Al3 As2 B1 P2 in Cm / PET-MAD-S 1.6 (machine-learned potential) / longitudinal sound speed in the polycrystalline material: 6.990 km/s / isotropic aggregate VS: 4.154 km/s / Debye characteristic temperature from elastic data: 510.3 K
Al1 V3 in P4/mmm, (110) face, 6.5 Å thick film / DFT-HSE06 / theoretical bandgap: 0.00 eV [experimental value: bulk Al1 V3 (A15, Pm-3n): band gap = 0 eV (a metal, no gap)]
K1 Rh1 Te2 in R3m, Mn(Rh) center, 1 out of 7 / DFT-r2SCAN / substitutional energy: 0.11 eV
Au1 Bi1 Pd1 Pt1 in F-43m, Mg(Bi) center, 1 out of 8 / r2SCAN+SOC / substitutional energy: -1.68 eV
Ir3 V1 in P6_3/mmc / MACE-MPA-0 (machine-learned potential) / cell volume per atom: 14.0 Å³ per atom [experimental value: Ir3 V1 (Pm-3m): volume = 13.85 Å³/atom (diffraction)]
IrAsTe in Pmn21, (100) surface, 5.9 Å film / DFT-r2SCAN / average nearest-neighbour interatomic distance: 2.445 Å / film thickness measured between the outermost atomic centers: 4.391 Å / minimum nearest-neighbour distance: 2.342 Å
BaScCuSe3 in P21/m / DFT-PBEsol / bulk elastic modulus: 52 GPa
YPt2Ga in P63/mmc, (10-10) surface, 11.3 Å film / DFT-r2SCAN / surface energy: 1.84 J m-2
Mg2ZnNiO4 in Cmmm / rigid-ion Morse (force field) (remark: not the ground state) / polycrystalline shear modulus in the Voigt-Reuss-Hill approximation: 107.1 GPa / E_VRH: 267.9 GPa / maximum zone-centre vibrational frequency of the computational cell: 713.8 1/cm / ΔE_mix vs. Cmmm Mg3NiO4 and Cmmm Zn3NiO4: 1.993 meV atom⁻¹ / isotropic Poisson ratio (VRH): 0.251 / longitudinal sound speed in the polycrystalline material: 7.815 km/s
Ge1 La1 Mn2 Si1 in I4mm, (100) face, 8.0 Å thick film / DFT-HSE06 (remark: doubtful) / work function Φ: 3.78 eV
KZrTe2, (11-20) film, about 8 Å thick (on the ordered crystal's own axes), with Rb for the outermost K / HSEsol / theoretical bandgap: 0.00 eV
YWC2 in Pnma / HSE12s+SOC / theoretical bandgap: 0.00 eV
Ag1 H1 S1 in C2/m, Se(S) center, 1 out of 16 / DFT-r2SCAN / a: 7.636 Å / lattice parameter b: 4.400 Å / cell length c: 6.130 Å / average distance from the impurity site to its closest neighbour: 1.472 Å / atomic volume change ΔΩ/Ω0: 0.629 %
As2 Fr2 Ge1 in C2/c, neutral V(As) center, 30-atom cell, μi = μi(pure element) / DFT-HSE06 (remark: doubtful: it includes the strain energy of another functional's geometry) / defect formation energy: 1.81 eV
MnFeS3 in P21/m / DFT-r2SCAN (remark: doubtful) / min. optical phonon freq. at Γ (imag. as negative): 102.6 1/cm
Ag7 Se1 Te3 in Cm, neutral Te(Ag) center (site 2 of 5), 33-atom host supercell / DFT-HSE06 / electronic density of states near the Fermi level (within about 0.4 eV): 0.295 states/eV per atom
Au1 Cu2 in I4/mmm, (110) face, 4.3 Å thick film / DFT-PBEsol / work function Φ: 5.08 eV
Ge3 N8 Zr3 in Imm2, neutral V(N) center (next to 3 Ge and 1 Zr), 28-atom host supercell / DFT-r2SCAN / average nearest-neighbor outward relaxation at the defect site: 0.008 Å / max. displacement of host atoms: 0.137 Å
Ga2 Y1 Zn2 in I4/mmm, (100) face, 10.1 Å thick film / DFT-r2SCAN (remark: doubtful: the cells may differ in a second way, such as a distortion that only some of them made, so their differences needn't come from the stated change) / surface energy: 1.17 J m-2
C2 Ga2 Nb1 Zr3 in P3m1, (11-20) face, 4.9 Å thick film / DFT-r2SCAN / work function Φ: 3.44 eV
Pd5 Sn1 in Cmmm, neutral V(Pd) center (site 3 of 3), 36-atom host supercell / DFT-r2SCAN / electronic density of states near the Fermi level (within about 0.4 eV): 0.664 states/eV per atom
ScNbB3 in Cmcm, (001) surface, 10.9 Å film / r2SCAN+D3(BJ) / electronic density of states near the Fermi level (within about 0.2 eV): 0.372 states/eV per atom
Ga6 In1 Sb7 in Cm, neutral V(Ga) center (site 4 of 6), 42-atom cell, μi = μi(pure element) / DFT-PBEsol (remark: doubtful: it relaxed to a cell whose proportions differ from the given one's by over 8%) / defect formation energy: 1.96 eV
Bi1 Pt1 Sb1 in P2_13 / DFT-HSE06 (remark: doubtful: it includes the strain energy of another functional's geometry) / E_f: -0.47 eV per atom
delafossite YCuO2 in R-3m, Ge(Cu) center, 1 out of 7 / DFT-r2SCAN / total magnetization of the cell: 1 Bohr magnetons
Be1 Li1 Sb1 in Cmc2_1, Mg(Li) center, 1 out of 8 / DFT-HSE06 / theoretical max. energy gap near EF: 0.588 eV / theoretical HOMO-LUMO gap: 0.000 eV
PtHg, (110) film, about 8 Å thick, with Cd for the outermost Hg / DFT-PBEsol / electronic density of states near the Fermi level (within about 0.2 eV): 0.358 states/eV per atom
Cr1 Ge11 Ni24 in P-62m / DFT-HSE06 / electronic density of states near the Fermi level (within about 0.4 eV): 0.291 states/eV per atom / spin polarisation in the vicinity of the Fermi level: -3.28 % / maximum local spin moment: 3.357 Bohr magnetons
Ir1 Si2 Ti2 in C2/m, Mn(Ir) center, 1 out of 6 / r2SCAN+rVV10 / substitutional energy: 1.30 eV
CaCoAsO4F in C2/c / PBEsol+U / maximum local spin moment: 2.751 Bohr magnetons
Mo1 Nb1 S2 Se2 in P-1, neutral V(Nb) center, 24-atom host supercell / GFN1-xTB (tight binding) (remark: doubtful: the average over energy may be far from the value at the Fermi level itself, and can even change the other way) / electronic density of states near the Fermi level (within about 0.4 eV): 0.585 states/eV per atom
Cu2 In1 Ir1 Sc4 in R-3m, neutral V(In) center, 32-atom cell, μi = μi(pure element) / DFT-PBEsol / defect formation energy: 1.82 eV